Calculated properties

Within r2SCAN with independent particles and G0W0's gap, at long wavelengths, Sn2OF2 [C2/m] (gap: G0W0, wavelength: 589, thickness: 500) is found to have a long-wave refractive index by independent particles of 1.94 and a long-wave birefringence by independent particles of 0.131.

LiCuO2 [P21/c] (gap: HSE06, wavelength: 589, thickness: 500) was studied in r2SCAN+rVV10 with independent particles and HSE06's gap, at long wavelengths, where its long-wave refractive index by independent particles equals 2.93 and its long-wave birefringence by independent particles equals 0.379.

cesium hexafluoroantimonate [#148] (gap: HSE06, wavelength: 589, thickness: 500) was studied in r2SCAN with independent particles and HSE06's gap, at long wavelengths, where its long-wave refractive index by independent particles equals 1.44 and its long-wave birefringence by independent particles equals 0.008. Experiment gives it a refractive index of 1.4 (powder, at 589 nm, in the basal plane, grain immersion in white light).

Within r2SCAN with independent particles and r2SCAN's gap, at long wavelengths, Na3TlF6 [R3] (gap: own, wavelength: 589, thickness: 500) is found to have a long-wave refractive index by independent particles of 1.49 and a long-wave birefringence by independent particles of 0.007.

MgGe2As2S2 [#164] (gap: HSE06, wavelength: 589, thickness: 500) was studied in r2SCAN+rVV10 with independent particles and HSE06's gap, at long wavelengths, where its long-wave refractive index by independent particles equals 2.90 and its long-wave birefringence by independent particles equals 0.152.

CaMgGe [P4/nmm] (gap: HSE06, wavelength: 1064, thickness: 500) was studied in r2SCAN with independent particles and HSE06's gap, at long wavelengths, where its long-wave refractive index by independent particles equals 3.91 and its long-wave birefringence by independent particles equals 0.104.

AgHfF5 [I-4] (gap: HSE06, wavelength: 589, thickness: 500) was studied in PBEsol with independent particles and HSE06's gap, at long wavelengths, where its long-wave refractive index by independent particles equals 1.48 and its long-wave birefringence by independent particles equals 0.052.

Within r2SCAN with independent particles and HSE06's gap, at long wavelengths, NaSr4B3N6 [Im-3m] (gap: HSE06, wavelength: 589, thickness: 500) is found to have a long-wave refractive index by independent particles of 1.96 and a long-wave birefringence by independent particles of 0.000.

NaHfF5 [#63] (gap: HSE06, wavelength: 589, thickness: 500) was studied in r2SCAN with independent particles and HSE06's gap, at long wavelengths, where its long-wave refractive index by independent particles equals 1.45 and its long-wave birefringence by independent particles equals 0.013.

Within r2SCAN+rVV10 with independent particles and G0W0's gap, at long wavelengths, beryllium hydroxide [#19] (gap: G0W0, wavelength: 157, thickness: 500) is found to have a long-wave refractive index by independent particles of 1.48 and a long-wave birefringence by independent particles of 0.011. In the lab, it shows a refractive index of 1.544 (behoite (β), mean or single listed index).

Within r2SCAN with independent particles and HSE06's gap, at long wavelengths, Sr6Si2NH [I4/m] (gap: HSE06, wavelength: 589, thickness: 500) is found to have a long-wave refractive index by independent particles of 3.34 and a long-wave birefringence by independent particles of 0.132.

Ba2ZnO2Br2 [#12] (gap: HSE06, wavelength: 589, thickness: 500) was studied in r2SCAN+rVV10 with independent particles and HSE06's gap, at long wavelengths, where its long-wave refractive index by independent particles equals 1.88 and its long-wave birefringence by independent particles equals 0.026.

boron oxide [#5] (gap: HSE06, wavelength: 200, thickness: 500) was studied in r2SCAN+rVV10 with independent particles and HSE06's gap, at long wavelengths, where its long-wave refractive index by independent particles equals 1.50 and its long-wave birefringence by independent particles equals 0.082. Experimentally, B2O3 (amorphous) has a refractive index of 1.458 (glass, water possibly not fully removed). Experimentally, B2O3 (hexagonal, P3121) has a size of the birefringence of 0.033.

Na3AuTe2 [#167] (gap: own, wavelength: 589, thickness: 500) was studied in r2SCAN+rVV10 with independent particles and r2SCAN+rVV10's gap, at long wavelengths, where its long-wave refractive index by independent particles equals 2.41 and its long-wave birefringence by independent particles equals 0.660.

ScIn3Br6 [#148] (gap: HSE06, wavelength: 589, thickness: 500) was studied in r2SCAN with independent particles and HSE06's gap, at long wavelengths, where its long-wave refractive index by independent particles equals 2.18 and its long-wave birefringence by independent particles equals 0.037.

Ge3SbTe4I [P3m1] (gap: own, wavelength: 589, thickness: 500) was studied in r2SCAN+rVV10 with independent particles and r2SCAN+rVV10's gap, at long wavelengths, where its long-wave refractive index by independent particles equals 6.06 and its long-wave birefringence by independent particles equals 0.885.